{"formula": "D022 TiAl3", "sg": "I4/mmm", "xc": "revTPSS", "formation energy [eV per atom]": -0.4, "expt.": "formation enthalpy -148 kJ/mol (at 298 K, by direct reaction calorimetry)"}
{"formula": "cadmium mercury beryllium telluride CdHgBe2Te4", "sg": "P3m1, trigonal", "xc": "PBEsol", "formation energy [eV per atom]": -0.2}
{"formula": "Au8SF6", "sg": "R-3", "xc": "PBEsol", "formation energy [eV per atom]": -0.4}
{"formula": "calcium lanthanum silver fluoride Ca2LaAgF8", "sg": "I4/mmm, tetragonal", "xc": "PET-MAD-S 1.6 (machine-learned potential)", "formation energy [eV per atom]": -3.8}
{"formula": "Ge3Pb2C3", "sg": "Fmm2", "xc": "LDA", "remark": "doubtful: it includes the strain energy of another functional's geometry", "formation energy [eV per atom]": 1.0}
{"formula": "cadmium scandium zirconium oxide CdSc2ZrO", "sg": "P4/mmm, tetragonal", "xc": "MS2", "formation energy [eV per atom]": -1.4}
{"formula": "La4CuAu2Ge", "sg": "Pmm2", "xc": "PBEsol", "formation energy [eV per atom]": -0.6}
{"formula": "MgSc2HfO6", "sg": "R-3", "xc": "TM", "formation energy [eV per atom]": -3.4}
{"formula": "silver copper iodide AgCu2I4", "sg": "P-42m, tetragonal", "xc": "PBEsol", "formation energy [eV per atom]": -0.3}
{"formula": "Ag4S3O3", "sg": "P1, triclinic", "xc": "PBEsol", "formation energy [eV per atom]": 0.1}
{"formula": "zirconium platinum germanide ZrPtGe", "sg": "F-43m, cubic", "xc": "TM", "formation energy [eV per atom]": -1.0}
{"formula": "Cd4MnSe2Te3", "sg": "Imm2, orthorhombic", "xc": "HSE06", "remark": "not the ground state", "formation energy [eV per atom]": -0.7}
{"formula": "In2Al2P3As", "sg": "R3m", "xc": "rSCAN", "remark": "doubtful: it includes the strain energy of another functional's geometry", "formation energy [eV per atom]": -0.5}
{"formula": "lithium silver hafnium selenide LiAg3HfSe4", "sg": "P-43m, cubic", "xc": "r2SCAN+SOC", "formation energy [eV per atom]": -0.8}
{"formula": "yttrium niobium oxide Y6NbO12", "sg": "R-3, rhombohedral", "xc": "MS-PBEl", "formation energy [eV per atom]": -3.3}
{"formula": "GaAl3P3Sb", "sg": "Amm2, orthorhombic", "xc": "vdW-DF-cx", "formation energy [eV per atom]": -0.4}
{"formula": "RhAuSn2", "sg": "P-3m1", "xc": "MACE-MPA-0 (machine-learned potential)", "formation energy [eV per atom]": -0.4}
{"formula": "potassium barium oxide K2BaO2", "sg": "P-3m1, trigonal", "xc": "vdW-DF-cx", "formation energy [eV per atom]": -1.9}
{"formula": "barium indium phosphide BaInP", "sg": "P3m1, trigonal", "xc": "PET-OMAD-S (machine-learned potential)", "formation energy [eV per atom]": -0.7}
{"formula": "Pb2CdO2I2", "sg": "C2/m, monoclinic", "xc": "optPBE-vdW", "formation energy [eV per atom]": -1.2}
{"formula": "Mn-Ni-Ga compound MnNi2Ga", "sg": "P4/mmm, tetragonal", "xc": "HSE06", "remark": "doubtful: it relaxed to a cell whose proportions differ from the given one's by over 8%", "formation energy [eV per atom]": -0.4, "expt.": "MnNi2Ga (Fm-3m): formation enthalpy -119.2 kJ/mol, or -0.3089 eV/atom (298 K, direct reaction calorimetry)"}
{"formula": "Ni-Cu-Al compound Ni2CuAl5", "sg": "Pm, monoclinic", "xc": "MACE-MPA-0 (machine-learned potential)", "formation energy [eV per atom]": -0.3}
{"formula": "lead germanide Pb2Ge3", "sg": "R-3m, rhombohedral", "xc": "PET-MAD-S 1.6 (machine-learned potential)", "remark": "doubtful: it relaxed to a cell whose proportions differ from the given one's by over 8%", "formation energy [eV per atom]": 0.2}
{"formula": "beryllium niobium oxide Be5NbO6", "sg": "C2/m, monoclinic", "xc": "PBEsol", "formation energy [eV per atom]": -1.9}